DFT results

According to optB88-vdW, AuAsTe (space group Cm) (remark: without LO-TO splitting) has a highest zone-center phonon of 201 cm⁻¹.

According to LDA, AlGaIn2Te4 (space group I-42m) (remark: without LO-TO splitting) has a highest zone-center phonon of 309 cm⁻¹.

According to PBEsol, Rb2AcBiS4 (space group P2/m) (at 4 GPa) (remark: without LO-TO splitting) has a highest zone-center phonon of 271 cm⁻¹.

According to PET-OMat-S (machine-learned potential), EuMn2P2 (space group P-3m1) (remark: without LO-TO splitting) has a highest zone-center phonon of 364 cm⁻¹.

According to PBEsol, SrCaAuAs (space group F-43m) (remark: without LO-TO splitting) has a highest zone-center phonon of 161 cm⁻¹.

According to PET-MAD-S 1.6 (machine-learned potential), W3Ru (space group Immm) (remark: without LO-TO splitting) has a highest zone-center phonon of 222 cm⁻¹.

According to BEEF-vdW, In5P3Sb2 (space group I-4m2) (remark: without LO-TO splitting) has a highest zone-center phonon of 286 cm⁻¹.

At the rVV10 level, ordered GaSe0.75S0.25 (space group P6_3mc) (+2.4% biaxial strain in the (0001) plane) (remark: without LO-TO splitting) shows a highest zone-center phonon of 291 cm⁻¹. As measured, unstrained GaSe0.75S0.25 (alloy, P-6m2) has a highest zone-centre phonon of 324.9 cm⁻¹ (300 K, Raman scattering).

According to PBEsol, Al2GaInO6 (space group R3m) (remark: without LO-TO splitting) has a highest zone-center phonon of 699 cm⁻¹.

According to GFN1-xTB (tight binding), AgRu7 (space group P4/mmm) (remark: without LO-TO splitting) has a highest zone-center phonon of 206 cm⁻¹.

At the PET-MAD-S 1.6 (machine-learned potential) level, Ta2GaC (space group R-3m) (remark: without LO-TO splitting) shows a highest zone-center phonon of 621 cm⁻¹.

At the PET-MAD-S 1.6 (machine-learned potential) level, alpha-SnS (space group Pnma) (remark: without LO-TO splitting) shows a highest zone-center phonon of 278 cm⁻¹.

At the PBEsol level, lead diselenide (space group I4/mcm) (-1.5% uniaxial strain along [100]) (remark: without LO-TO splitting) shows a highest zone-center phonon of 259 cm⁻¹.

At the PET-OMat-S (machine-learned potential) level, NbPt (space group Pmma) (remark: without LO-TO splitting) shows a highest zone-center phonon of 204 cm⁻¹.

At the MACE-MPA-0 (machine-learned potential) level, CoFeNi (space group I4mm) (remark: without LO-TO splitting) shows a highest zone-center phonon of 223 cm⁻¹.

At the PBEsol level, CdGeRb2Se4 (space group I-42m) (on the lattice of K2CdGeSe4) (remark: without LO-TO splitting) shows a highest zone-center phonon of 271 cm⁻¹.

According to HSE06, Al3As2GaPSb (space group Pm) (-0.5% biaxial strain in the (001) plane) (remark: without LO-TO splitting) has a highest zone-center phonon of 415 cm⁻¹.

At the HSE06 level, Au5Sn (space group R32) (at 10 GPa) (remark: without LO-TO splitting) shows a highest zone-center phonon of 158 cm⁻¹.

According to rVV10, ruthenium(VIII) oxide (space group I-42m) (remark: without LO-TO splitting) has a highest zone-center phonon of 912 cm⁻¹.

According to PBEsol, CuAl2-type iron digermanide (+2.4% biaxial strain in the (110) plane, other dimensions held) (remark: without LO-TO splitting) has a highest zone-center phonon of 276 cm⁻¹.

According to r2SCAN, AgF6RbTi (space group P312) (remark: without LO-TO splitting) has a highest zone-center phonon of 590 cm⁻¹.

At the PET-OMat-S (machine-learned potential) level, Ir2MoV (space group P4/mmm) (remark: without LO-TO splitting) shows a highest zone-center phonon of 277 cm⁻¹.

At the PET-OMAD-S (machine-learned potential) level, Au2S4SiZn (space group I-42m) (remark: without LO-TO splitting) shows a highest zone-center phonon of 472 cm⁻¹.

At the PBEsol level, Hf2N2O (space group C2/m) (remark: without LO-TO splitting) shows a highest zone-center phonon of 679 cm⁻¹.

At the r2SCAN+D3(BJ)-ATM level, Rb2Li2ZnCdSe4 (space group C222) (remark: without LO-TO splitting) shows a highest zone-center phonon of 378 cm⁻¹.

At the HSE06 level, CTi2Zr (space group P6_3/mmc) (remark: without LO-TO splitting) shows a highest zone-center phonon of 633 cm⁻¹.

According to rVV10, AsCdISr (space group R-3m) (+1% biaxial strain in the (0001) plane) (remark: without LO-TO splitting) has a highest zone-center phonon of 166 cm⁻¹.

At the PBEsol level, dihafnium sulfide (space group P6_3/mmc) (+2.4% uniaxial strain along [11-20], other dimensions held) (remark: without LO-TO splitting) shows a highest zone-center phonon of 315 cm⁻¹.

At the SevenNet-0 (machine-learned potential) level, L21 AlCo2Ta (-1.5% uniaxial strain along [110]) (remark: without LO-TO splitting) shows a highest zone-center phonon of 238 cm⁻¹.

At the PBEsol level, BGa3P3Sb (space group P3m1) (remark: without LO-TO splitting) shows a highest zone-center phonon of 552 cm⁻¹.

At the PET-OMAD-S+D3(BJ) (machine-learned potential) level, BGaP2 (space group P3m1) (+3% biaxial strain in the (0001) plane) (remark: without LO-TO splitting) shows a highest zone-center phonon of 722 cm⁻¹.

According to HSE06, AgTi3 (space group Pm-3n) (remark: without LO-TO splitting) has a highest zone-center phonon of 309 cm⁻¹.